First-principles data

GGA-PBEsol run on cubic GdNi4In (F-43m, no. 216) finished: V/N = 14 Å^3/atom
SevenNet-0+D3(BJ) (machine-learned potential) run on orthorhombic Li2H4O2BrI (Pmm2, no. 25), uniaxially strained by +0.5% along [001] finished: V/N = 14 Å^3/atom
r²SCAN run on trigonal Sn4Zn2S3Se3 (P3m1, no. 156) finished: V/N = 31 Å^3/atom
vdW-DF-C09 run on orthorhombic RbAuSe (Cmcm, no. 63) (remark: doubtful: it relaxed to a cell whose proportions differ from the given one's by over 8%) finished: V/N = 29 Å^3/atom [experiment: volume = 31.76 Å³/atom (diffraction)]
PET-OMAD-S (machine-learned potential) run on In6AsSb5 (P3m1) finished: V/N = 34 Å^3/atom
OFR2 run on orthorhombic HfZrIr4Ga2 (Cmmm, no. 65) finished: V/N = 15 Å^3/atom
GGA-PBEsol run on tetragonal Li2MgZnAs2 (P-4m2, no. 115) finished: V/N = 18 Å^3/atom
r2SCAN+SOC run on trigonal NaCaLaBr6 (P3, no. 143), biaxially strained by -0.75% in the (11-20) plane finished: V/N = 28 Å^3/atom
PET-MAD-S 1.6 (machine-learned potential) run on ZrSn3S8 (R-3m) finished: V/N = 24 Å^3/atom
r²SCAN run on tetragonal Y2NBi (P4/nmm, no. 129), biaxially strained by -2% in the (110) plane finished: V/N = 23 Å^3/atom
MACE-MPA-0+D3(BJ) (machine-learned potential) run on wolframite-type ScNbO4 (P2/c), -1% uniaxial strain along [001] finished: V/N = 12 Å^3/atom
HISS run on hcp nickel finished: V/N = 12 Å^3/atom [experiment: Ni (Fm-3m): volume = 10.94 Å³/atom (293 K, diffraction)]